First-principles data

Within GFN1-xTB (tight binding), Al4P3As [Amm2, #38] is found to have an atomic volume of 21.4 Å³ per atom. Within SevenNet-0 (machine-learned potential), PbSnGeSi [Pmm2, #25] (1/1 SL) is found to have an atomic volume of 30.7 Å³ per atom. Bi2Au2PNCl2 [R3m, #160] (2/2 SL) was studied in rVV10, where its atomic volume equals 25.2 Å³ per atom. Within PET-OMAD-S (machine-learned potential), AlGaB2P4 [P3m1] (1 + 1 superlattice) is found to have an atomic volume of 15.6 Å³ per atom. Within DFT (PBE), ScHgInC2 [P-4m2] is found to have an atomic volume of 17.7 Å³ per atom. Within DFT (PBEsol), ZnHgSiSe4 [I-4, #82] is found to have an atomic volume of 24.3 Å³ per atom. zinc-blende AlP [F-43m] was studied in DFT (PBEsol), where its atomic volume equals 20.5 Å³ per atom. Within DFT (PBE), NbTaO4F2 [Pmma, #51] (2/2 SL) is found to have an atomic volume of 15.5 Å³ per atom. Sn3HfS8 [Cm, #8] was studied in optB88-vdW, where its atomic volume equals 23.5 Å³ per atom. Within DFT-LDA, WGeSi [I4mm] is found to have an atomic volume of 14.0 Å³ per atom. Within DFT (PBEsol), Cd2SSe [P6_3mc, #186] is found to have an atomic volume of 26.5 Å³ per atom. Within MACE-MPA-0 (machine-learned potential), Zn2Al2Ni3Mn [P4mm, #99] (2/2 SL) is found to have an atomic volume of 12.4 Å³ per atom. AuSnCu4Ag2 [P3m1, #156] (1/1 SL) was studied in DFT (PBEsol), where its atomic volume equals 15.4 Å³ per atom. Cs2Cd2Br3Cl3 [R-3m] (2 + 2 superlattice) was studied in DFT (PBEsol), where its atomic volume equals 30.6 Å³ per atom. Within PET-OMat-S (machine-learned potential), Zn2Hg2Cd2Se3S3 [Pm, #6] (1/1 SL) is found to have an atomic volume of 26.1 Å³ per atom. ZnMgHg2S4 [P3m1, #156] (2/2 SL) was studied in DFT (PBEsol), where its atomic volume equals 23.1 Å³ per atom. Within PET-MAD-S 1.6 (machine-learned potential), SnGeTeSe [Cm, #8] (4/4 SL) is found to have an atomic volume of 28.3 Å³ per atom. Within Stillinger-Weber (force field), ZnCd3TeSSe2 [Pm, #6] (2/2 SL) is found to have an atomic volume of 27.0 Å³ per atom. SrBaO4 [P4/mmm, #123] (1/1 SL) was studied in SevenNet-0 (machine-learned potential), where its atomic volume equals 16.0 Å³ per atom. germanium oxide [I4_1/amd, #141] was studied in r2SCAN meta-GGA, where its atomic volume equals 10.4 Å³ per atom. In the lab, GeO2 (P42/mnm) shows a volume of 9.26 Å³/atom (diffraction). Within WC, SnGeC2 [P-4m2, #115] is found to have an atomic volume of 13.9 Å³ per atom. Within PET-OMAD-S (machine-learned potential), cubic strontium titanium oxide [Pm-3m, #221] is found to have an atomic volume of 11.8 Å³ per atom. In experiments on it, the volume is 11.85 Å³/atom (diffraction). Within DFT (PBEsol), TiZr [P-3m1, #164] (4/4 SL) is found to have an atomic volume of 19.5 Å³ per atom. Within SevenNet-0 (machine-learned potential), Mg2STe [R3m] is found to have an atomic volume of 28.4 Å³ per atom. Within DFT (PBE), NiRuGeSi [Pm, #6] is found to have an atomic volume of 13.7 Å³ per atom. Within DFT (PBEsol), Sn2Pd2Ni2AuAg [P3m1, #156] (1/1 SL) is found to have an atomic volume of 17.8 Å³ per atom. Nb2SrLi2O7 [I4/mmm, #139] was studied in SevenNet-0 (machine-learned potential), where its atomic volume equals 12.4 Å³ per atom. Measurements on it find a volume of 11.76 Å³/atom (diffraction). Within PET-MAD-S 1.6+D3(BJ) (machine-learned potential), Zn2CdMgS3Te [Pmm2, #25] (2/2 SL) is found to have an atomic volume of 23.5 Å³ per atom. half-Heusler CuMgSb was studied in r2SCAN meta-GGA, where its atomic volume equals 19.7 Å³ per atom. Experimentally, CuMgSb (F-43m) has a volume of 19.55 Å³/atom (diffraction). Within PET-OMat-S (machine-learned potential), BiNa6P [P-6m2, #187] (3/3 SL) is found to have an atomic volume of 27.9 Å³ per atom. Within r2SCAN meta-GGA, hexagonal cadmium(II) sulfide is found to have an atomic volume of 25.5 Å³ per atom. As measured, it has a volume of 25.12 Å³/atom (diffraction). Ti2SeS [P2_1/c, #14] (2/2 SL) was studied in PET-OMat-S (machine-learned potential), where its atomic volume equals 16.4 Å³ per atom.